## moganite (SiO₂) [C2/c, No. 15], +0.5% (010) biaxial strain
r2SCAN meta-GGA results
theoretical minimum direct band gap: 6.740 eV
measured: unstrained SiO2 (P42/mnm): optical gap = 8.75 eV (single crystal, 290 K, optical absorption threshold)

## LuNaPo₂ [R3̄m, No. 166], uniaxial strain ∥ [112̄0]: +1.6%
HSE06 hybrid DFT results
theoretical minimum direct band gap: 2.000 eV

## RbPCl₆ [C2/m, No. 12]
AM05 results
theoretical minimum direct band gap: 2.007 eV

## Hg₃Mg₂STe₄ [R3m, No. 160]
r2SCANh results
theoretical minimum direct band gap: 0.388 eV

## Al₃GaP₂Sb₂ [R3m, No. 160]
HSE06 hybrid DFT results
theoretical minimum direct band gap: 0.547 eV
directional harmonic mean hole mass ⟨1/m_h*⟩⁻¹: 0.253 m_e

## GaInScN₃ [P3m1, No. 156], uniaxial strain ∥ [0001]: +1.5%
r2SCAN meta-GGA results
theoretical minimum direct band gap: 2.053 eV

## La₄N₂O₃ [C2/m, No. 12]
DFT (PBEsol) results
theoretical minimum direct band gap: 1.645 eV

## Y₂GeS [I4̄2d, No. 122], in the In₂GeS lattice
HSE06 hybrid DFT results
theoretical minimum direct band gap: 0.696 eV

## Sc₇YSr₄O₁₆ [Pm, No. 6], at 4 gigapascals
DFT-LDA results
theoretical minimum direct band gap: 3.334 eV

## wurtzite ZnSe [P6₃mc, No. 186], +1% (112̄0) biaxial strain
mBJ results
theoretical minimum direct band gap: 2.743 eV
measured: unstrained ZnSe (wurtzite, P63mc): band gap = 2.8 eV

## Si2CN4 [Aea2], +1% biaxial strain in the (001) plane
DFT-LDA results
theoretical minimum direct band gap: 4.289 eV

## MgBeCd4Se2Te4 [C2]
optB88-vdW results
theoretical minimum direct band gap: 0.847 eV